Calculated properties

trigonal Ba₃Hf₂SnO₉ (No. 164), substitutional nitrogen on the oxygen site (next to 2 Hf), 1 in 18
functional: HSE06
theoretical widest gap near the Fermi level: 3.381 eV
net spin moment of the cell: 1 μB
largest spin moment on one atom: 0.583 μB

tetragonal Na₄OBr₂(001) slab (No. 139), 21.8 Å film
functional: LDA
mean distance to the nearest neighbour: 2.414 Å
distance between the film's outermost nuclei: 19.00 Å
shortest distance between two atoms: 2.197 Å

monoclinic Ga₂BP₃ (No. 6)
functional: PBE
lattice constant a: 6.406 Å
lattice constant b: 3.641 Å
lattice constant c: 8.995 Å
density: 3.850 g/cm³
mean distance to the nearest neighbour: 2.158 Å
β of the conventional cell: 91.13 °

AlGaAs2 (P4/mmm), (110) surface, 10.7 Å film
functional: PBE
density of states within about 0.2 eV of the Fermi level: 0.517 states/eV per atom

In, film with its surfaces parallel to the (001) planes, about 13 Å thick
functional: PBE
work function: 3.78 eV

CdTe(110) slab, 20.6 Å film
functional: PBE
electron affinity: 4.14 eV
observed: CdTe (F-43m): electron affinity = 4.5 eV (300 K)

orthorhombic MnSeO₃(100) slab (No. 62), 9.0 Å film
functional: HSE06
remark: not the ground state
electron affinity: 3.28 eV

monoclinic ordered Ga₀.₄Al₀.₆As₀.₄Sb₀.₆(010) slab (No. 8), 8.5 Å film
functional: PET-OMAD-S (machine-learned potential)
surface energy: 0.59 J/m²

zinc blende TiC(110) slab (No. 216), 10.0 Å film
functional: LDA
ionization potential: 3.88 eV

delta-WN(11-20) slab (No. 187), 5.7 Å film
functional: PBEsol
mean distance to the nearest neighbour: 2.092 Å
distance between the film's outermost nuclei: 4.103 Å
shortest distance between two atoms: 2.072 Å

Co3Pd2, (001) film, about 8 Å thick ({210} on the underlying cubic axes), with Cu for the outermost Pd
functional: PBEsol
mean distance to the nearest neighbour: 2.397 Å
height between the outermost atoms: 6.926 Å
distance from a replaced site to the nearest atom of the rest of the film: 2.370 Å

monoclinic Zn₃Ga₂GeO₈ (No. 8)
functional: PBE
density: 5.686 g/cm³
mean distance to the nearest neighbour: 1.952 Å
lattice constant a: 17.43 Å
lattice constant b: 3.193 Å
lattice constant c: 5.665 Å
β of the conventional cell: 96.61 °

rhombohedral ordered In₀.₆Al₀.₄P₀.₈As₀.₂ (No. 160)
functional: LDA
lowest optical phonon at the zone centre (negative if imaginary): 38.42 cm⁻¹

tetragonal Sr₂GaTaO₆ (No. 87)
functional: r2SCAN
lattice constant a: 5.561 Å
lattice constant c: 7.927 Å
density: 7.070 g/cm³
mean distance to the nearest neighbour: 2.111 Å
shortest distance between two atoms: 1.978 Å
observed: a = 5.575, c = 7.895 Å (295 K, neutron powder diffraction)

orthorhombic Ag₂PdO₂(010) slab (No. 71), 6.8 Å film
functional: PBEsol
remark: doubtful: it includes the strain energy of another functional's geometry
surface energy: 1.05 J/m²

PbCdTe2 (R-3m), (11-20) surface, 6.5 Å film
functional: PBEsol
ionization potential: 4.53 eV